Simulation summary

1. BaScV2O6 [P-1]: r2SCAN meta-GGA largest local spin magnetic moment μ_spin 1.750 Bohr magnetons
2. CuFeV4O12 [C2]: PBE+U largest local spin magnetic moment μ_spin 4.310 Bohr magnetons
3. trigonal Cu6Ti2CrF18 [P-3m1]: r2SCAN meta-GGA largest local spin magnetic moment μ_spin 2.900 Bohr magnetons
4. orthorhombic Ag2TiCrO4 [Imma]: r2SCAN meta-GGA largest local spin magnetic moment μ_spin 3.740 Bohr magnetons
5. monoclinic K2CdCoF6 [C2]: r2SCAN meta-GGA largest local spin magnetic moment μ_spin 2.760 Bohr magnetons
6. tetragonal LiSrV2F11 [I4/m]: PBE+U largest local spin magnetic moment μ_spin 1.030 Bohr magnetons
7. trigonal NiCl2 [P-3m1], at 3 gigapascals: DFT-LDA largest local spin magnetic moment μ_spin 1.403 Bohr magnetons; vs observed: NiCl2 (CdCl2 type, R-3m) at ambient pressure: ordered moment 2.11 μB (for Ni)
8. O3-NaCrO2 [R-3m]: rSCAN largest local spin magnetic moment μ_spin 2.903 Bohr magnetons
9. EuCa2Ge3O9 [P-1]: PBE+U largest local spin magnetic moment μ_spin 6.730 Bohr magnetons
10. double perovskite Ba2NiMoO6: PBE+U largest local spin magnetic moment μ_spin 1.800 Bohr magnetons; vs observed: ordered moment 2.04 μB (for Ni, neutron powder diffraction)
11. tetragonal Ca4Sc2Mn2O11 [P4/mmm], lattice parameters set to Ca4Al2Mn2O11 values: HSEsol largest local spin magnetic moment μ_spin 2.413 Bohr magnetons
12. orthorhombic Ag5MnO4 [Pmn21]: PBE+U largest local spin magnetic moment μ_spin 3.810 Bohr magnetons
13. lacunar spinel Mo4AlS8 [F-43m], at 1.5 gigapascals: HSE06 hybrid DFT largest local spin magnetic moment μ_spin 0.228 Bohr magnetons
14. triclinic CuH4CoO4 [P-1], uniaxial strain ∥ [100]: +1.6%: r²SCAN+rVV10 largest local spin magnetic moment μ_spin 2.601 Bohr magnetons
15. monoclinic LiBaMnF6 [Cc]: r2SCAN meta-GGA largest local spin magnetic moment μ_spin 3.740 Bohr magnetons
16. Cu2FeSnS4 [Fmm2], +4.5% biaxial strain in the (100) plane: DFT-LDA largest local spin magnetic moment μ_spin 2.770 Bohr magnetons, total energy per atom referenced to zero strain 27.57 meV/atom, direction-averaged in-plane stress σ_ip (positive for tension) 5.118 GPa
17. CrTaTe4, ultrathin sheet: HSEsol largest local spin magnetic moment μ_spin 3.134 Bohr magnetons
18. orthorhombic La3Fe2NiZn [Amm2]: DFT (PBE) largest local spin magnetic moment μ_spin 1.990 Bohr magnetons
19. rhombohedral Ni2H [R-3m], FM spin arrangement: r2SCAN meta-GGA largest local spin magnetic moment μ_spin 0.422 Bohr magnetons
20. orthorhombic LiEuGdTe3 [Pnma]: PBE+U largest local spin magnetic moment μ_spin 6.890 Bohr magnetons
21. Mn3NiV8O16 [Cm]: r2SCAN meta-GGA largest local spin magnetic moment μ_spin 4.440 Bohr magnetons
22. orthorhombic Cr4OS3Br4 [Pmm2]: r2SCAN meta-GGA largest local spin magnetic moment μ_spin 3.084 Bohr magnetons
23. CuSeO4 [Cmcm], +1.5% uniaxial strain along [100]: PBEsol+U largest local spin magnetic moment μ_spin 0.738 Bohr magnetons; vs observed: CuSeO4 (Pnma): ordered moment 0.9 μB (for Cu, give or take 0.1, at 7.2 K, by neutron diffraction, on a powder)
24. monoclinic MnI2 [C2/m], ε = +1.6% along [010], all other strain components zero: SCAN largest local spin magnetic moment μ_spin 4.459 Bohr magnetons; vs observed: unstrained MnI2 (CdI2 type, P-3m1): ordered moment 4.6 μB (for Mn, helimagnetic phase)
25. hexagonal Ti2Pd3Ni3 [P63/mmc]: DFT (PBE) largest local spin magnetic moment μ_spin 0.000 Bohr magnetons
26. SrCo2Al9 [P6/mmm]: DFT (PBE) largest local spin magnetic moment μ_spin 0.000 Bohr magnetons
27. trigonal Ca2V2Ta2O9 [P-3c1]: r2SCAN meta-GGA largest local spin magnetic moment μ_spin 2.580 Bohr magnetons
28. BiMn2VO7 [Cm], +2% biaxial strain in the (001) plane: PBE0 largest local spin magnetic moment μ_spin 3.817 Bohr magnetons
29. rhombohedral ZnNiO2 [R-3m]: DFT (PBEsol) largest local spin magnetic moment μ_spin 1.478 Bohr magnetons
30. B1 CeS, lattice parameters set to LaS values: DFT (PBEsol) largest local spin magnetic moment μ_spin 0.587 Bohr magnetons, VRH Poisson's ratio 0.165, longitudinal sound velocity v_l (polycrystalline) 4.297 km s⁻¹, polycrystalline transverse sound velocity 2.721 km s⁻¹, Debye temperature from elastic constants 307.1 K; vs observed: unstrained CeS (Fm-3m): ordered moment 0.57 μB (for Ce)
31. monoclinic NiPS3 [C2/m], biaxially strained by +0.5% in the (001) plane: DFT-LDA largest local spin magnetic moment μ_spin 0.924 Bohr magnetons, total energy per atom referenced to zero strain 0.566 meV/atom, direction-averaged in-plane stress σ_ip (positive for tension) 1.052 GPa; vs observed: unstrained NiPS3 (monoclinic layered honeycomb, C2/m): ordered moment 1.05 μB (for Ni, quoted from earlier experiment)
32. LiCoMnF6 [P321]: r2SCAN meta-GGA largest local spin magnetic moment μ_spin 3.810 Bohr magnetons